Crystal  Space group  System  Method  Result  experiment
GaLi2ScSe4  #82  -  r2SCAN  ρ_calc 3.693 g/cc; nearest-neighbor distance averaged over all atoms 2.475 Å; a 5.924 Å; lattice parameter c 11.39 Å; average distance from the Se site to its 4 nearest neighbors 2.534 Å  -
CMo2N3Ta2  #6  -  r2SCAN  ρ_calc 12.00 g/cc; nearest-neighbor distance averaged over all atoms 2.181 Å; a 5.685 Å; b 2.922 Å; lattice parameter c 5.801 Å; conventional-cell β 119.2 deg  -
CaIrPtSi2  #119  -  r2SCAN  ρ_calc 9.579 g/cc; nearest-neighbor distance averaged over all atoms 2.562 Å; a 4.053 Å; lattice parameter c 10.20 Å; average distance from the Ir site to its 4 nearest neighbors 2.424 Å  -
MgSe6Zn5  #8  -  r2SCAN  ρ_calc 4.895 g/cc; nearest-neighbor distance averaged over all atoms 2.459 Å; a 19.97 Å; b 4.034 Å; lattice parameter c 6.995 Å; conventional-cell β 96.72 deg  -
Nb8Ag  I4/mmm  -  r2SCAN  ρ_calc 8.729 g/cc; nearest-neighbor distance averaged over all atoms 2.831 Å; a 9.770 Å; lattice parameter c 3.392 Å; average distance from the Ag site to its 14 nearest neighbors 3.065 Å  -
Zr2TiSn  P4/mmm  -  r2SCAN  ρ_calc 6.956 g/cc; nearest-neighbor distance averaged over all atoms 3.053 Å; average distance from Ti to its 12 nearest neighbors 3.089 Å; average distance from Zr to its 12 nearest neighbors 3.089 Å  -
Hf3ZrCN3  I4mm  -  r2SCAN  ρ_calc 11.83 g/cc; nearest-neighbor distance averaged over all atoms 2.265 Å; a 4.567 Å; lattice parameter c 9.164 Å; average distance from the Zr site to its 6 nearest neighbors 2.296 Å  -
LiMgN  #216  -  PBEsol  ρ_calc 2.456 g/cc; nearest-neighbor distance averaged over all atoms 2.150 Å; a 4.965 Å; average distance from the N site to its 8 nearest neighbors 2.150 Å  a = 4.955 Å (experimental value quoted from Kuriyama and co-workers); LiMgN (antifluorite type): density 2.41 g/cm³
Ca2F2Se  #139  -  r2SCAN  ρ_calc 3.726 g/cc; nearest-neighbor distance averaged over all atoms 2.491 Å; a 3.792 Å; lattice parameter c 12.22 Å; average distance from the Ca site to its 4 nearest neighbors 2.318 Å  -
Al2InMn  #139  -  r2SCAN  ρ_calc 5.441 g/cc; nearest-neighbor distance averaged over all atoms 2.833 Å; a 4.007 Å; lattice parameter c 8.506 Å; average distance from the In site to its 12 nearest neighbors 2.892 Å  -
NbNi2  Fd-3m  -  r2SCAN  ρ_calc 9.154 g/cc; nearest-neighbor distance averaged over all atoms 2.517 Å; a 6.733 Å; average distance from the Ni site to its 6 nearest neighbors 2.380 Å  -
AlAu  #187  SL with (m, n) = (1, 1)  r2SCAN  ρ_calc 10.83 g/cc; nearest-neighbor distance averaged over all atoms 2.671 Å; a 3.211 Å; lattice parameter c 3.847 Å; average distance from Al to its 12 nearest neighbors 2.941 Å; average distance from Au to its 12 nearest neighbors 2.941 Å  AlAu (distorted MnP (B31) type, P21/m): density 11 g/cm³ (X-ray density, Guinier X-ray diffraction)
Cr3Si-type Nb3Si  -  uniaxial strain ε = -0.5% along [110]  r2SCAN  ρ_calc 7.701 g/cc; nearest-neighbor distance averaged over all atoms 2.619 Å; distance from silicon to the closest atom in its first coordination shell 2.844 Å; longest Si–X distance (X = first-shell neighbor) 2.851 Å; average transverse strain 0.171 %  unstrained Nb3Si (hexagonal): density 7.8 g/cm³
PbSiO4  Cmmm  -  r2SCAN  ρ_calc 7.732 g/cc; nearest-neighbor distance averaged over all atoms 1.850 Å; a 6.433 Å; b 6.609 Å; lattice parameter c 3.023 Å; average distance from the Pb site to its 6 nearest neighbors 2.135 Å  -
Ga3PSb2  #156  -  r2SCAN  ρ_calc 5.168 g/cc; nearest-neighbor distance averaged over all atoms 2.504 Å; a 4.183 Å; lattice parameter c 10.26 Å; average distance from the Sb site to its 4 nearest neighbors 2.610 Å  -
In2SSe2  Imm2  -  r2SCAN  ρ_calc 4.805 g/cc; nearest-neighbor distance averaged over all atoms 2.494 Å; a 4.107 Å; b 12.22 Å; lattice parameter c 5.780 Å; average distance from the In site to its 4 nearest neighbors 2.581 Å  -